Benchmark for BiO2 (C2/c)

### Band gap
| source | value | notes |
|---|---|---|
| DFT (PBE) | 0.97 eV | calculated |
| HLE16 | 1.31 eV | calculated |
| r²SCAN+D3(BJ) | 1.65 eV | calculated |
| r2SCAN meta-GGA | 1.64 eV | calculated |
| GW (G₀W₀@r²SCAN) | 2.39 eV | calculated |
| r²SCAN+D4 | 1.66 eV | calculated |
| HSE06 hybrid DFT | 2.35 eV | calculated |
| GW (G₀W₀@HSE06) | 2.85 eV | calculated |
| vdW-DF2 | 1.34 eV | calculated |
| HISS | 3.23 eV | calculated |
| evGW0@r²SCAN | 2.47 eV | calculated |
| PBEsol+D3 | 1.04 eV | calculated |
| DFT (PBEsol) | 1.18 eV | calculated |
| SCAN0 | 3.22 eV | calculated |
| experiment | 2.0 eV | optical gap, at an unstated temperature |

### Volume
| source | value | notes |
|---|---|---|
| HISS | 14 Å³/atom | calculated |
| r²SCAN+SOC | 14.34 Å³/atom | calculated |
| BEEF-vdW | 15.18 Å³/atom | calculated |
| r²SCAN+D4 | 14.08 Å³/atom | calculated |
| HSE06 hybrid DFT | 14.9 Å³/atom | calculated |
| r2SCAN meta-GGA | 14.29 Å³/atom | calculated |
| DFT (PBEsol) | 14.13 Å³/atom | calculated |
| SevenNet-l3i5 (machine-learned potential) | 14.86 Å³/atom | calculated |
| DFT-LDA | 13.92 Å³/atom | calculated |
| HSEsol | 13.74 Å³/atom | calculated |
| r²SCAN+U+rVV10 | 13.99 Å³/atom | calculated |
| DFT (PBE) | 15.76 Å³/atom | calculated |
| SevenNet-0 (machine-learned potential) | 14.96 Å³/atom | calculated |
| PET-OMat-S (machine-learned potential) | 14.9 Å³/atom | calculated |
| experiment | 13.98 Å³/atom | diffraction |